Computed values

With optB86b-vdW, we obtain for Nb3Ta2W3 in Immm a density of electronic states g(E) within roughly 0.2 eV on either side of the Fermi level of 0.831 states/eV per atom. Calculations on Sb2SO6 in Ccce with r2SCAN yield a strong-absorption edge at α = 10 × 10⁴ cm⁻¹ of 3.393 eV, a reflectance (589 nm) of 17.81 %, an index of refraction at 589 nm of 2.461, an optical extinction coefficient at a wavelength of 589 nm of 0.002, an index of refraction at 193 nm of 2.229 and an optical extinction coefficient at a wavelength of 193 nm of 1.495. Calculations on SrCaMgAl7 in P-4m2 with PET-OMat-S (machine-learned potential) yield an atomic volume of 22.4 Å^3/atom. With HSE06, we obtain for Li3NbO4 in P2/c a computed direct band gap of 5.673 eV. With MACE-MPA-0 (machine-learned potential), we obtain for Hf3Bi2Sb in Cmcm a ΔEf of -0.29 eV/atom. Calculations on CaSbAsO6 in P-31m with OFR2 yield a ΔEf of -1.85 eV/atom. Calculations on Ga3Al2As2Sb3 in I-4m2 with PBEsol yield a θD^el of 290.1 K. Calculations on LuAgP2 in P4/nmm with r2SCAN yield an atomic volume of 18.0 Å^3/atom. With PBEsol, we obtain for LaCo2Ga in P63/mmc a computed energy gap of 0.00 eV. Calculations on Mn2GeCl6 in C2/m (spins parallel) with rVV10 yield a net spin moment of 1.11 μB per atom. With AM05, we obtain for Hf2Mn3Ir in R-3m (120° magnetically ordered state) (remark: doubtful: it includes the strain energy of another functional's geometry) an energy relative to the solution from a ferromagnetic initial guess of -15.43 meV per Mn atom. Calculations on ZrNbO4 in R-3m (uniaxial strain ε = +2% along [0001]) with LDA yield a density of electronic states g(E) within roughly 0.2 eV on either side of the Fermi level of 1.028 states/eV per atom. Calculations on CaRh3Ga2 in P6/mmm with HSE06 yield an elastic tensor component C33 of 247.2 GPa, an elastic tensor component C44 of 75.91 GPa, a Poisson's ratio (Voigt–Reuss–Hill average) of 0.298, a polycrystalline longitudinal elastic wave velocity vl of 5.299 km s⁻¹, a S-wave velocity of the polycrystalline material of 2.842 km s⁻¹ and a θD^el of 366.6 K. With rSCAN, we obtain for WTa2S4Se2 in P-6m2 a density of electronic states g(E) within roughly 0.2 eV on either side of the Fermi level of 0.570 states/eV per atom. Calculations on zinc silicon arsenide in I-42d (same cell size and shape as SnSiAs2) with LDA yield a density of electronic states g(E) within roughly 0.2 eV on either side of the Fermi level of 0.325 states/eV per atom. With HSE06, we obtain for Ti4Co3IrBi4 in P-43m a computed energy gap of 0.88 eV. With PBEsol+D3(BJ), we obtain for Rb2Sn2SbBi in P3m1 an atomic volume of 36.5 Å^3/atom. With r2SCAN, we obtain for a two-dimensional crystal of NpSeO5 an electron affinity of 5.86 eV. Calculations on WCoPt2 in I4/mmm (antiferromagnetic order between adjacent (101) planes) with r2SCAN yield a density of electronic states g(E) within roughly 0.4 eV on either side of the Fermi level of 0.735 states/eV per atom and a maximum site-projected spin moment of 1.613 Bohr magnetons. Calculations on LiCdBN2 in I-4m2 with r²SCAN+rVV10 yield a me* of 0.45 mₑ. With HSE06, we obtain for half-Heusler ErPdBi a computed energy gap of 0.00 eV. Calculations on RbNbCl6 in C2/m (same cell size and shape as RbVCl6) with r2SCAN yield a mean nearest-neighbour (NN) spacing of 2.489 angstrom and an average distance from the Nb site to its 6 nearest neighbors of 2.359 angstrom. Calculations on Cd4ZnS5 in I-4m2 with BEEF-vdW yield an atomic volume of 25.3 Å^3/atom. In experiments on CO2 (alpha-CO2 (cubic), Pa-3), the highest zone-centre phonon is 2344 cm⁻¹ (film, 65 K, infrared transmission spectroscopy). Calculations on carbon dioxide in Pbcn with rVV10 (remark: without LO-TO splitting) yield a highest phonon wavenumber at q = 0 (without LO–TO splitting) of 2305 1/cm.